Calculated properties

r²SCAN+U predicts that FeO (C2/c) has a cell volume per atom of 10.3 A^3/atom. Experimentally, FeO (R-3m) has a volume of 10.04 Å³/atom (12 K, diffraction).